First-principles data

DFT-LDA run on rock-salt ZnS doped with 25 at.% Mg (cation basis), unstressed, disorder represented by a single Zn36Mg12S48 quasirandom cell (remark: not checked against measurements) finished: unit-cell dimension a = 5.015 angstrom
r2SCAN meta-GGA run on rock-salt ZnO doped with 4.17 at.% Mn (cation basis), unstressed, disorder represented by a single Zn46Mn2O48 quasirandom cell (remark: not checked against measurements) finished: unit-cell dimension a = 4.274 angstrom
r2SCAN meta-GGA run on polar orthorhombic (Pca21) ZrO2 with Y on 6.25% of the cation sites and Cl on 3.12% of the anion sites, stress-free, one quasi-random Zr30Y2O62Cl2 cell (remark: not checked against measurements) finished: unit-cell dimension a = 5.330 angstrom, lattice constant b = 5.125 angstrom, lattice parameter c = 5.140 angstrom
r2SCAN meta-GGA run on Mo2C (Pbcn), ζ-Fe2N prototype, c intermediate between a and b (a < c < b) finished: length of lattice vector a = 4.722 angstrom, lattice parameter b = 6.053 angstrom, c = 5.211 angstrom [expt.: a = 4.733, b = 6.029, c = 5.205 Å (orthorhombic beta phase, 300 K, Pbcn setting, powder XRD, on the paper's own axes)]
DFT (PBEsol) run on Nd/Al co-doped BaTiO3 perovskite (4 Nd replacing Ba and 4 Al replacing Ti per 8 f.u.), single SQS, fully relaxed, space group Cc, pseudocubic a ≤ b ≤ c (remark: not checked against measurements) finished: length of lattice vector a = 3.863 angstrom, lattice parameter b = 3.863 angstrom, c = 3.871 angstrom, formula-unit volume = 57.77 Å³, mean interoctahedral B–X–B bond angle = 169.4 deg, max(abs(α − 90°), abs(β − 90°), abs(γ − 90°)) = 0.2 deg
DFT (PBEsol) run on a (111) superlattice of rock-salt MgO and CaO, 2 and 2 cation planes in turn, stress-free, space group R-3m, pseudocubic axes a ≤ b ≤ c (remark: not checked against measurements) finished: length of lattice vector a = 4.500 angstrom, lattice parameter b = 4.500 angstrom, c = 4.500 angstrom, formula-unit volume = 22.78 Å³, max(abs(α − 90°), abs(β − 90°), abs(γ − 90°)) = 0.1 deg
DFT (PBEsol) run on planar-constrained hexagonal h-ZnO doped with Y on 4.17% of cation sites and charge-balanced by 2.08% cation vacancies, unstressed, disorder represented by a single Zn45Y2O48 quasirandom cell (remark: not checked against measurements) finished: unit-cell dimension a = 3.431 angstrom, lattice parameter c = 4.469 angstrom
DFT (PBEsol) run on Be/Ti co-doped zinc-blende GaN (4.17% Be and 4.17% Ti, as fractions of cation sites), unstressed, disorder represented by a single Ga44Be2Ti2N48 quasirandom cell (remark: not checked against measurements) finished: unit-cell dimension a = 4.482 angstrom